formula	symmetry	method	result	expt.
TaRh2Zn	#139	PBEsol	elastic stiffness constant C13 215.1 GPa; elastic stiffness constant C33 327.4 GPa; elastic stiffness constant C44 119.6 GPa; Voigt-Reuss-Hill Poisson ratio ν_VRH 0.334; polycrystalline longitudinal elastic wave velocity v_l 5.262 km/s; polycrystalline transverse sound velocity 2.628 km/s	-
BeZnTe2	#122	PBEsol	elastic stiffness constant C13 40.61 GPa; elastic stiffness constant C33 82.31 GPa; elastic stiffness constant C44 40.16 GPa; Voigt-Reuss-Hill Poisson ratio ν_VRH 0.261; polycrystalline longitudinal elastic wave velocity v_l 4.192 km/s; polycrystalline transverse sound velocity 2.386 km/s	-
Li2TlAsI6	#148	PBEsol	elastic stiffness constant C13 7.20 GPa; elastic stiffness constant C33 15.57 GPa; elastic stiffness constant C44 7.26 GPa; Voigt-Reuss-Hill Poisson ratio ν_VRH 0.246; polycrystalline longitudinal elastic wave velocity v_l 2.202 km/s; polycrystalline transverse sound velocity 1.279 km/s	-
Sr2CoCuP2	#187	PBEsol	elastic stiffness constant C13 47.61 GPa; elastic stiffness constant C33 116.6 GPa; elastic stiffness constant C44 40.70 GPa; Voigt-Reuss-Hill Poisson ratio ν_VRH 0.267; polycrystalline longitudinal elastic wave velocity v_l 5.173 km/s; polycrystalline transverse sound velocity 2.915 km/s	-
TaIrNiZn	#119	PBEsol	elastic stiffness constant C13 210.8 GPa; elastic stiffness constant C33 365.4 GPa; elastic stiffness constant C44 108.1 GPa; Voigt-Reuss-Hill Poisson ratio ν_VRH 0.364	-
MgY2Ag	#123	PBEsol	elastic stiffness constant C13 40.73 GPa; elastic stiffness constant C33 68.43 GPa; elastic stiffness constant C44 35.71 GPa; Voigt-Reuss-Hill Poisson ratio ν_VRH 0.280; polycrystalline longitudinal elastic wave velocity v_l 4.193 km/s; polycrystalline transverse sound velocity 2.317 km/s	-
VIr2Zn	#123	PBEsol	elastic stiffness constant C13 214.6 GPa; elastic stiffness constant C33 290.9 GPa; elastic stiffness constant C44 138.4 GPa; Voigt-Reuss-Hill Poisson ratio ν_VRH 0.318; polycrystalline longitudinal elastic wave velocity v_l 5.039 km/s; polycrystalline transverse sound velocity 2.602 km/s	-
NbMo2	#139	PBEsol	elastic stiffness constant C13 155.8 GPa; elastic stiffness constant C33 426.2 GPa; elastic stiffness constant C44 87.17 GPa; Voigt-Reuss-Hill Poisson ratio ν_VRH 0.315; polycrystalline longitudinal elastic wave velocity v_l 6.282 km/s; polycrystalline transverse sound velocity 3.264 km/s	-
Hf2RuRh	#123	PBEsol	elastic stiffness constant C13 174.8 GPa; elastic stiffness constant C33 255.1 GPa; elastic stiffness constant C44 72.88 GPa; Voigt-Reuss-Hill Poisson ratio ν_VRH 0.359; polycrystalline longitudinal elastic wave velocity v_l 4.552 km/s; polycrystalline transverse sound velocity 2.132 km/s	-
NiAu2	#139	PBEsol	elastic stiffness constant C13 178.7 GPa; elastic stiffness constant C33 193.8 GPa; elastic stiffness constant C44 73.68 GPa; Voigt-Reuss-Hill Poisson ratio ν_VRH 0.407; polycrystalline longitudinal elastic wave velocity v_l 3.731 km/s; polycrystalline transverse sound velocity 1.474 km/s	-
KBaSb	#194	AM05	elastic stiffness constant C13 9.73 GPa; elastic stiffness constant C33 47.92 GPa; elastic stiffness constant C44 16.52 GPa; Voigt-Reuss-Hill Poisson ratio ν_VRH 0.264; polycrystalline longitudinal elastic wave velocity v_l 3.174 km/s; polycrystalline transverse sound velocity 1.798 km/s	-
BaPdAgZn	#160	PBEsol	elastic stiffness constant C13 27.70 GPa; elastic stiffness constant C33 72.32 GPa; elastic stiffness constant C44 14.83 GPa; Voigt-Reuss-Hill Poisson ratio ν_VRH 0.317; polycrystalline longitudinal elastic wave velocity v_l 3.302 km/s; polycrystalline transverse sound velocity 1.709 km/s	-
ordered AlP0.8Sb0.2	#82	PBEsol	elastic stiffness constant C13 59.76 GPa; elastic stiffness constant C33 116.7 GPa; elastic stiffness constant C44 53.95 GPa; Voigt-Reuss-Hill Poisson ratio ν_VRH 0.275; Vickers hardness H_V from an empirical formula 6.279 GPa; polycrystalline longitudinal elastic wave velocity v_l 6.818 km/s	-
FrNaH2	#129	PBEsol	elastic stiffness constant C13 3.65 GPa; elastic stiffness constant C33 31.36 GPa; elastic stiffness constant C44 6.48 GPa; Voigt-Reuss-Hill Poisson ratio ν_VRH 0.289	-
YAgSSe	#166	PBEsol	elastic stiffness constant C13 54.24 GPa; elastic stiffness constant C33 98.56 GPa; elastic stiffness constant C44 26.07 GPa; Voigt-Reuss-Hill Poisson ratio ν_VRH 0.376; polycrystalline longitudinal elastic wave velocity v_l 4.103 km/s; polycrystalline transverse sound velocity 1.832 km/s	-
ordered Cs0.5Li0.5I	#129	PBEsol+SOC	elastic stiffness constant C13 3.51 GPa; elastic stiffness constant C33 24.48 GPa; elastic stiffness constant C44 2.81 GPa; Voigt-Reuss-Hill Poisson ratio ν_VRH 0.367	-
MgHfZrPd	#99	PBEsol	elastic stiffness constant C13 77.92 GPa; elastic stiffness constant C33 98.95 GPa; elastic stiffness constant C44 66.73 GPa; Voigt-Reuss-Hill Poisson ratio ν_VRH 0.292; polycrystalline longitudinal elastic wave velocity v_l 4.248 km/s; polycrystalline transverse sound velocity 2.304 km/s	-
PtAuAgZn	P4mm	PBEsol	elastic stiffness constant C13 147.9 GPa; elastic stiffness constant C33 187.4 GPa; elastic stiffness constant C44 60.01 GPa; Voigt-Reuss-Hill Poisson ratio ν_VRH 0.372; polycrystalline longitudinal elastic wave velocity v_l 3.861 km/s; polycrystalline transverse sound velocity 1.744 km/s	-
Ti2ZnAl	P4/mmm	PBEsol	elastic stiffness constant C13 103.8 GPa; elastic stiffness constant C33 159.6 GPa; elastic stiffness constant C44 113.9 GPa; Voigt-Reuss-Hill Poisson ratio ν_VRH 0.295; polycrystalline longitudinal elastic wave velocity v_l 6.228 km/s; polycrystalline transverse sound velocity 3.360 km/s	-
ZrFe4Ge2	#136	PBEsol	elastic stiffness constant C13 154.6 GPa; elastic stiffness constant C33 302.6 GPa; elastic stiffness constant C44 124.2 GPa; maximum zone-centre vibrational frequency of the computational cell 356.3 1/cm; largest atomic spin magnetic moment 1.002 μB; Voigt-Reuss-Hill Poisson ratio ν_VRH 0.300	-
Ti2Fe3As2	#160	PBEsol	elastic stiffness constant C13 136.7 GPa; elastic stiffness constant C33 342.7 GPa; elastic stiffness constant C44 104.8 GPa; Voigt-Reuss-Hill Poisson ratio ν_VRH 0.279	-
ScCo2Sn	#123	PBEsol	elastic stiffness constant C13 122.3 GPa; elastic stiffness constant C33 202.7 GPa; elastic stiffness constant C44 73.46 GPa; largest atomic spin magnetic moment 0.519 μB; Voigt-Reuss-Hill Poisson ratio ν_VRH 0.305; polycrystalline longitudinal elastic wave velocity v_l 5.396 km/s	ScCo2Sn (Fm-3m): ordered moment 0.55 μB (for Co, magnetization at 5 K)
YSeF	#129	PBEsol	elastic stiffness constant C13 70.69 GPa; elastic stiffness constant C33 152.1 GPa; elastic stiffness constant C44 54.76 GPa; Voigt-Reuss-Hill Poisson ratio ν_VRH 0.272; polycrystalline longitudinal elastic wave velocity v_l 5.376 km/s; polycrystalline transverse sound velocity 3.007 km/s	-
Cu2MoCl6	R3	rVV10	elastic stiffness constant C13 11.01 GPa; elastic stiffness constant C33 34.44 GPa; elastic stiffness constant C44 5.11 GPa; largest atomic spin magnetic moment 1.649 μB; Voigt-Reuss-Hill Poisson ratio ν_VRH 0.374	-
FeAu4	#139	PBEsol	elastic stiffness constant C13 156.9 GPa; elastic stiffness constant C33 200.5 GPa; elastic stiffness constant C44 44.49 GPa; largest atomic spin magnetic moment 2.948 μB; Voigt-Reuss-Hill Poisson ratio ν_VRH 0.402; polycrystalline longitudinal elastic wave velocity v_l 3.558 km/s	-
BaSrPdAl	#160	PBEsol	elastic stiffness constant C13 11.37 GPa; elastic stiffness constant C33 20.79 GPa; elastic stiffness constant C44 5.06 GPa; Voigt-Reuss-Hill Poisson ratio ν_VRH 0.405; polycrystalline longitudinal elastic wave velocity v_l 2.451 km/s; polycrystalline transverse sound velocity 0.979 km/s	-
ZnTa2O6	P42/mnm	PBEsol	elastic stiffness constant C13 152.6 GPa; elastic stiffness constant C33 382.7 GPa; elastic stiffness constant C44 79.39 GPa; Voigt-Reuss-Hill Poisson ratio ν_VRH 0.315; polycrystalline longitudinal elastic wave velocity v_l 6.120 km/s; polycrystalline transverse sound velocity 3.182 km/s	-
ScHfZnIn	P4mm	PBEsol	elastic stiffness constant C13 90.61 GPa; elastic stiffness constant C33 107.9 GPa; elastic stiffness constant C44 71.13 GPa; Voigt-Reuss-Hill Poisson ratio ν_VRH 0.323; polycrystalline longitudinal elastic wave velocity v_l 4.121 km/s; polycrystalline transverse sound velocity 2.106 km/s	-
GdCuGe	#194	PBEsol	elastic stiffness constant C13 61.49 GPa; elastic stiffness constant C33 105.5 GPa; elastic stiffness constant C44 62.27 GPa; largest atomic spin magnetic moment 7.002 μB; Voigt-Reuss-Hill Poisson ratio ν_VRH 0.239; polycrystalline longitudinal elastic wave velocity v_l 4.489 km/s	-
Ga2Al2B3As7	I-4m2	PBEsol	elastic stiffness constant C13 60.57 GPa; elastic stiffness constant C33 171.4 GPa; elastic stiffness constant C44 67.82 GPa; Voigt-Reuss-Hill Poisson ratio ν_VRH 0.237; Vickers hardness H_V from an empirical formula 8.817 GPa	-
CaPtAl2	#160	PBEsol	elastic stiffness constant C13 30.30 GPa; elastic stiffness constant C33 80.47 GPa; elastic stiffness constant C44 33.57 GPa; Voigt-Reuss-Hill Poisson ratio ν_VRH 0.245; polycrystalline longitudinal elastic wave velocity v_l 4.718 km/s; polycrystalline transverse sound velocity 2.741 km/s	-
MnPd2Au	#123	r2SCAN	elastic stiffness constant C13 140.5 GPa; elastic stiffness constant C33 207.6 GPa; elastic stiffness constant C44 85.99 GPa; largest atomic spin magnetic moment 4.317 μB; Voigt-Reuss-Hill Poisson ratio ν_VRH 0.334	-